{"compound": "AgAuH2S2", "space_group": "P2/c", "method": "r²SCAN+D4", "average volume per atom [Å3/atom]": 18.3}
{"compound": "F16SiSn6", "space_group": "C2/c", "method": "r²SCAN+rVV10", "average volume per atom [Å3/atom]": 15.4}
{"compound": "Cs2Te2", "space_group": "Cmmm", "method": "r²SCAN+rVV10", "average volume per atom [Å3/atom]": 44.2}
{"compound": "S4W", "space_group": "C2", "method": "r²SCAN+D4", "average volume per atom [Å3/atom]": 21.0}
{"compound": "Cl4Pb", "space_group": "C2/c", "method": "r²SCAN+rVV10", "average volume per atom [Å3/atom]": 29.5, "experiment": "volume 30.40 Å³/atom (150 K, diffraction)"}
{"compound": "AsNV3", "space_group": "Cmcm", "method": "r²SCAN+rVV10", "average volume per atom [Å3/atom]": 12.0}
{"compound": "Pb3Te2I2", "space_group": "R-3m", "method": "r²SCAN+rVV10", "average volume per atom [Å3/atom]": 37.7}
{"compound": "Cs2TiF6", "space_group": "P-3m1", "method": "DFT-r2SCAN", "average volume per atom [Å3/atom]": 18.5, "experiment": "volume 18.59 Å³/atom (295 K, diffraction)"}
{"compound": "Ni2MnIn", "space_group": "Fm-3m", "method": "DFT-PBE", "average volume per atom [Å3/atom]": 13.9, "experiment": "volume 14.01 Å³/atom (diffraction)"}
{"compound": "Ag9Cu8Ga21O36", "space_group": "P-3m1", "method": "DFT-PBEsol", "average volume per atom [Å3/atom]": 11.6}
{"compound": "B2 RhZn", "method": "DFT-r2SCAN", "average volume per atom [Å3/atom]": 13.3}
{"compound": "F6Li2Si", "space_group": "P-31m", "method": "DFT-r2SCAN", "average volume per atom [Å3/atom]": 9.0}
{"compound": "CuReN2", "space_group": "P63/mmc", "system": "no spin", "method": "DFT-r2SCAN", "average volume per atom [Å3/atom]": 10.7}
{"compound": "O6TeZn3", "space_group": "R3", "method": "DFT-HSE06", "average volume per atom [Å3/atom]": 10.8, "experiment": "O6TeZn3 (C2/c): volume 11.32 Å³/atom (293 K, diffraction)"}
{"compound": "N6Zn", "space_group": "I-42d", "method": "DFT-r2SCAN", "average volume per atom [Å3/atom]": 18.4}
{"compound": "CuITeZn", "space_group": "R3m", "method": "DFT-HSE06", "average volume per atom [Å3/atom]": 28.9}
{"compound": "AgBiMg", "space_group": "F-43m", "method": "r²SCAN+rVV10", "average volume per atom [Å3/atom]": 24.4}
{"compound": "BiCaI", "space_group": "P21/m", "method": "r²SCAN+rVV10", "average volume per atom [Å3/atom]": 32.5}
{"compound": "AgBa2LiPo4", "space_group": "P-4m2", "method": "r²SCAN+rVV10", "average volume per atom [Å3/atom]": 33.6}
{"compound": "BF4In", "space_group": "F-43m", "method": "r²SCAN+rVV10", "average volume per atom [Å3/atom]": 15.9, "experiment": "BF4In (Pnma): volume 16.09 Å³/atom (diffraction)"}
{"compound": "CdO6SnTe", "space_group": "P312", "method": "DFT-HSE06", "average volume per atom [Å3/atom]": 12.0}
{"compound": "HgNa2S4Sn", "space_group": "Pc", "method": "r²SCAN+rVV10", "average volume per atom [Å3/atom]": 26.8}
{"compound": "PRhSiTh2", "space_group": "P63/mmc", "method": "DFT-r2SCAN", "average volume per atom [Å3/atom]": 22.9}
{"compound": "LuMo4Na5O16", "space_group": "I41/a", "method": "DFT-r2SCAN", "average volume per atom [Å3/atom]": 13.9, "experiment": "volume 14.04 Å³/atom (diffraction)"}